{"compound": "orthorhombic LuFeO3", "method": "r2SCAN", "E_f [eV/atom]": -2.77}
{"compound": "VOCl", "space_group": "Pmmn", "method": "rev-vdW-DF2", "volume [Å³ per atom]": 16.1, "experimental value": "volume 16.44 Å³/atom (diffraction)"}
{"compound": "B1 NaF", "method": "rev-vdW-DF2", "E_f [eV/atom]": -2.83, "experimental value": "formation enthalpy -575.4 kJ/mol (298 K, NIST-JANAF thermochemical tables)"}
{"compound": "spinel Sn3N4", "method": "vdW-DF-cx", "lattice parameter along the a axis [angstrom]": 9.056, "experimental value": "a = 9.037 Å (γ, spinel)"}
{"compound": "KTP-type TlTiO(PO4)", "method": "r2SCAN+rVV10", "E_f [eV/atom]": -2.60}
{"compound": "YbTe", "space_group": "Fm-3m", "method": "r2SCAN", "E_f [eV/atom]": -1.83}
{"compound": "C15 LuFe2", "space_group": "Fd-3m", "method": "LAK", "E_f [eV/atom]": 0.02}
{"compound": "TmIn3", "space_group": "Pm-3m", "method": "PBEsol", "lattice parameter along the a axis [angstrom]": 4.532, "experimental value": "a = 4.561 Å (diffraction)"}
{"compound": "zircon-type EuVO4", "method": "BLYP", "volume [Å³ per atom]": 14.8}
{"compound": "skutterudite CoP3", "method": "r2SCAN", "G (polycrystalline average) [GPa]": 131, "tensile modulus (isotropic) [GPa]": 308, "isotropic Poisson ratio ν": 0.175, "c11 [GPa]": 344, "c12 [GPa]": 64.7, "c13 [GPa]": 64.7}
{"compound": "ferroelectric NaNO2", "method": "vdW-DF3-opt2", "bulk modulus K [GPa]": 30, "experimental value": "bulk modulus 21.9 GPa (single crystal, diamond-anvil single-crystal XRD)"}
{"compound": "RbTbSe2", "space_group": "R-3m", "method": "BEEF-vdW", "volume [Å³ per atom]": 31.9, "experimental value": "volume 30.37 Å³/atom (153 K, diffraction)"}
{"compound": "FeOCl", "space_group": "Pmmn", "method": "r2SCAN", "lattice parameter along the a axis [angstrom]": 3.326, "lattice constant b [angstrom]": 3.736, "cell length c [angstrom]": 8.153, "experimental value": "a = 3.302, b = 3.78, c = 7.917 Å (diffraction, on the paper's own axes)"}
{"compound": "GdCd4O(BO3)3", "space_group": "Cm", "method": "PBE+D3", "remark": "in its own antiferromagnetic order", "total magnetic moment per atom [μB per atom]": 0.00}
{"compound": "NaBa4Sb3O12", "space_group": "Im-3m", "method": "r2SCAN+D3", "ε_inf": 3.98}
{"compound": "sulvanite Cu3NbS4", "space_group": "P-43m", "method": "SCAN", "volume [Å³ per atom]": 20.4, "experimental value": "volume 20.80 Å³/atom (294 K, diffraction)"}